MgHfZr2 (Pmm2), at 6 GPa by DFT (PBEsol) (remark: doubtful) => mean Fermi velocity 2.180 10⁵ m/s
monoclinic O$_3$SiZn (Cm), -2% biaxial strain in the (001) plane by rigid-ion Morse (force field) => volume 10 Å³ per atom [experiment: unstrained O3SiZn (C2/c): volume 11.05 Å³/atom (diffraction)]
monoclinic Li$_6$O$_8$SiW (Pm) by PET-OMAD-S (machine-learned potential) => lowest optical phonon at the zone centre (negative if imaginary) 117.8 cm⁻¹
VFe2NiP2 (Pmc21) by DFT (PBE) => lattice constant a 3.404 Å, lattice constant b 6.965 Å, lattice constant c 5.997 Å
1T-CrSe$_2$, -0.75% biaxial strain in the (0001) plane by r2SCAN meta-GGA => density of states within about 0.2 eV of the Fermi level 0.468 states/eV per atom, mean Fermi velocity 4.804 10⁵ m/s, spin polarisation near the Fermi level 55.26 %, largest spin moment on one atom 2.827 μB
rhombohedral N$_2$SiZn (R3m) by r2SCAN meta-GGA => hole mass (harmonic mean over directions) 0.665 m_e
W2MoO9 (Cmmm), +1% uniaxial strain along [100] by DFT (PBE) (remark: doubtful: the gap is so narrow that the bands may be inverted) => hole mass (harmonic mean over directions) 1.935 m_e
Ba2ZnSb2 (Ibam), +0.5% biaxial strain in the (001) plane by DFT (PBEsol) => volume 35 Å³ per atom [experiment: unstrained Ba2ZnSb2 (Ibam): volume 35.37 Å³/atom (200 K, diffraction)]
CoNiB (Ima2) by DFT (PBE) => density of states within about 0.2 eV of the Fermi level 1.070 states/eV per atom, spin polarisation near the Fermi level -40.11 %, largest spin moment on one atom 0.487 μB
2H-AlP by SevenNet-0 (machine-learned potential) => volume 21 Å³ per atom
InGaAlP3 (Cm), -0.75% biaxial strain in the (100) plane by PET-OMat-S (machine-learned potential) => volume 22 Å³ per atom
hexagonal AlB$_5$N$_6$ (P-6m2), at 0.5 GPa by PBE+D3(BJ) => change in volume -1.584 %
rhombohedral ordered Ge$_{0.125}$Si$_{0.875}$C (R3m) by rSCAN => hole mass (harmonic mean over directions) 0.601 m_e
GeHgSe$_3$, two-dimensional structure by DFT (PBEsol) => mean distance to the nearest neighbour 2.632 Å, height between the outermost atoms 6.500 Å, lattice constant a 3.740 Å
monoclinic Li$_2$Mn$_3$GaO$_8$ (lithium manganese gallium oxide) (P2/c) by PBE+U => volume 10 Å³ per atom
rhombohedral AsFMo (R3m), +2.25% uniaxial strain along [1-100] by HSE06 hybrid DFT => theoretical band gap 1.8 eV
rhombohedral Li$_2$VNbO$_6$ (lithium vanadium niobium oxide) (R-3), on the lattice of Li2TaNbO6 by DFT-LDA => theoretical smallest direct gap 1.346 eV
orthorhombic lanthanum orthochromite, spin-polarized, FM by PBE+U => largest spin moment on one atom 2.768 μB [experiment: LaCrO3 (Pnma): ordered moment 2.45 μB (for Cr, 4.2 K)]
anatase TiO2 (I41/amd) by DFT (PBEsol) (remark: without LO-TO splitting) => top optical phonon 622 cm⁻¹ [experiment: highest zone-centre phonon 639 cm⁻¹ (anatase, powder, Raman)]
B20 OsSi by PET-OMat-S (machine-learned potential) => shear modulus (Hill average) 67.19 GPa, Young's modulus (Hill average) 181.8 GPa, elastic constant C11 233.3 GPa, elastic constant C12 191.8 GPa, elastic constant C44 139.6 GPa, Poisson's ratio (Hill average) 0.353
rhombohedral BiSbSe$_3$ (R3m) by r2SCAN meta-GGA => volume 27 Å³ per atom
NiAs-type PtSb (P63/mmc), on the lattice of MnSb by DFT (PBE) => density of states within about 0.2 eV of the Fermi level 0.468 states/eV per atom
InGa5Te6 (Cm) by PET-MAD-S 1.6+D3(BJ) (machine-learned potential) => volume 31 Å³ per atom
orthorhombic Cl$_2$Cu$_3$P$_2$Sb (Fmm2) by PET-OMAD-S (machine-learned potential) => energy of formation -0.1 eV per atom